Calculated properties

Crystal & Symmetry & Case & Theory & Remark & Result & observed \\
\hline
In$_2$AsSb & P$\bar{4}$m2, tetragonal & - & DFT-PBEsol & - & mean distance to the nearest neighbour 2.703 Å; lattice constant a 4.462 Å; lattice constant c 6.305 Å; mean distance from the In site to its 4 nearest neighbours 2.733 Å & - \\
Zn$_2$STe & P$\bar{4}$m2, tetragonal & - & PBE+D3 & - & volume 23.7 Å³ per atom & - \\
PbHfO3 & Pbam & +0.5% uniaxial strain along [010] & DFT-PBE & - & calculated band gap 2.72 eV & unstrained PbHfO3 (perovskite, Pbam): band gap = 3.4 eV (optical measurement) \\
TiSnS$_3$Se & P3m1, trigonal & - & PBE+D3(BJ) & - & lattice constant a 3.559 Å; lattice constant c 11.56 Å; density 4.475 g/cm³; mean distance to the nearest neighbour 2.517 Å & - \\
tin monosulfide & R3m, rhombohedral & - & rev-vdW-DF2 & - & density 5.093 g/cm³; mean distance to the nearest neighbour 2.898 Å; lattice constant a 4.112 Å; mean distance from the Sn site to its 3 nearest neighbours 2.898 Å & SnS (herzenbergite, Pnma): density = 5.197 g/cm³ (calculated from X-ray cell) \\
CuSb$_4$AlTe$_8$ & C2/m, monoclinic & +2% uniaxial deformation along [010] & rev-vdW-DF2 & - & lattice constant a 26.61 Å; lattice constant b 4.324 Å; lattice constant c 7.275 Å; density 6.366 g/cm³; mean distance to the nearest neighbour 2.894 Å; shortest distance from Sb to its first shell of neighbours 2.913 Å & - \\
TaNbS5 & Imma & - & DFT-PBE & - & lattice constant a 4.841 Å; lattice constant b 9.489 Å; lattice constant c 15.17 Å; density 4.139 g/cm³; mean distance to the nearest neighbour 2.346 Å; shortest distance from Ta to its first shell of neighbours 2.225 Å & - \\
MgZn$_2$O$_3$ & P6$_3$mc, hexagonal & 12 GPa & DFT-PBEsol & - & hole mass (harmonic mean over directions) 0.698 m_e & - \\
vanadium monoselenide & Cmcm, orthorhombic & under biaxial strain of +3% in the (001) plane & MACE-MPA-0 (machine-learned potential) & doubtful: it relaxed to a cell whose proportions differ from the given one's by over 8% & volume 18.3 Å³ per atom & unstrained VSe (P63/mmc): volume = 16.59 Å³/atom (diffraction) \\
hexagonal iron monostannide & - & - & DFT-PBEsol & not the ground state & volume 17.1 Å³ per atom & volume = 18.15 Å³/atom (diffraction) \\
Al$_5$P$_4$As & Imm2, orthorhombic & -3% uniaxial deformation along [100] & HSE06@PBE & - & calculated smallest direct gap 1.903 eV & - \\
Sc$_2$Pd$_2$Pb & P4/mbm, tetragonal & - & PET-OMat-S (machine-learned potential) & - & elastic constant C44 36.90 GPa; Poisson's ratio (Hill average) 0.325; longitudinal speed of sound in a polycrystal 4.081 km/s; transverse speed of sound in a polycrystal 2.078 km/s; elastic Debye temperature 255.6 K & - \\